DFT results

ordered Hg0.2Zn0.8Te (P3m1) | MACE-MPA-0 (machine-learned potential) (remark: without LO-TO splitting) | ω_max(Γ): 180 cm-1
BrCaNSr (P-3m1) | DFT-LDA | bulk modulus: 63 GPa
KNaZnS2 (C2/c) | DFT (PBEsol) (remark: without LO-TO splitting) | ω_max(Γ): 331 cm-1
AuLa3S6 (P-1), -3.6% equibiaxial strain in (001) | DFT (r2SCAN) | lowest zone-centre optic mode frequency (negative when imaginary): 44.28 cm-1
Ba2LuO6P (Fm-3m) | rSCAN | ΔHf: -2.98 eV atom⁻¹
Al4C2MnRe3Y2 (Fmmm), at the lattice parameters of Y2MnFe3Al4C2 | DFT (PBEsol) (remark: without LO-TO splitting) | ω_max(Γ): 1094 cm-1
Rb3SeTaTe3 (R3m), at the lattice parameters of K3TaSeTe3 | DFT (r2SCAN) | static dielectric constant: 7.3
zinc-blende GaP (F-43m) | CAM-B3LYP | calculated Eg (direct): 5.494 eV; vs experiment: smallest direct gap = 2.78 eV (zincblende, 300 K, at zone centre)
Ni3Si (Pm-3m), +2% uniaxial strain along [110] | PET-OMAD-S (machine-learned potential) (remark: without LO-TO splitting) | ω_max(Γ): 336 cm-1
CdSeTe2Zn2 (P2), -1.2% [010] uniaxial strain | hybrid DFT (HSE06) | calculated band-gap energy: 0.96 eV
Pt5Sn (C2/m) | DFT (r2SCAN) | average volume per atom: 16.0 Å3/atom
Ge2Pt2Y (I4/mmm) | hybrid DFT (HSE06) | ΔHf: -0.96 eV atom⁻¹
ZnWO4 (zinc tungstate) (P2/c) | DFT-LDA | average volume per atom: 10.6 Å3/atom; vs experiment: volume = 11.03 Å³/atom (diffraction)
ordered ScZr0.5Ti0.5Au4 (I4/mmm) | PET-OMat-S (machine-learned potential) | ΔHf: -0.69 eV atom⁻¹
corundum-type vanadium trioxide, (10-10) in-plane biaxial strain of -3.6%, no out-of-plane cell relaxation | DFT (r2SCAN) | DOS within ~0.2 eV of EF: 0.412 states/eV per atom | spin polarization ratio near the Fermi energy: 99.76 % | maximum atom-resolved spin moment: 1.606 μB | E_strained − E_unstrained: 40.90 meV atom⁻¹ | avg. in-plane stress (+ = tension): -20.39 GPa; vs experiment: unstrained V2O3 (R-3c): ordered moment = 1.2 μB (for V)
FeLa2NiO6 (R-3) | DFT (PBEsol) | shear sound speed (polycrystalline): 2.344 km s⁻¹ | Debye temperature from elastic wave velocities: 353.7 K
marcasite cobalt disulfide | DFT (PBEsol) | mass per unit volume: 5.002 g/cm3 | mean NN distance: 2.195 Å | unit cell dimension a: 4.440 Å | unit-cell parameter b: 5.399 Å | c-axis lattice parameter: 3.409 Å | mean S-site bond distance (CN = 3): 2.224 Å; vs experiment: CoS2 (Pa-3): density = 4.732 g/cm³
Ag6AlCd (P-6m2) | r2SCAN+D3(BJ) (remark: doubtful: it includes the strain energy of another functional's geometry) | ΔHf: -0.03 eV atom⁻¹
CoCu2In2 (P3m1) | DFT (PBEsol) | average volume per atom: 15.9 Å3/atom
NbSiV2 (Ama2) | AM05 | DOS within ~0.2 eV of EF: 1.341 states/eV per atom
Sc4PbGe3 (Cm) | DFT-LDA | DOS within ~0.4 eV of EF: 0.528 states/eV per atom | energy of mixing ΔE_mix (reference states: ScPb and ScGe, both in space group Cmcm): 58.22 meV atom⁻¹
F6LuNi (R-3) | PET-OMat-S (machine-learned potential) | bulk modulus: 17 GPa
Ba2CaSnTe4 (P2/m), at the lattice parameters of Sr2CaSnTe4 | DFT (r2SCAN) | calculated band-gap energy: 1.49 eV
AlIn2Mg3Y6 (Immm) | AM05 (remark: doubtful: it includes the strain energy of another functional's geometry) | ΔHf: -0.35 eV atom⁻¹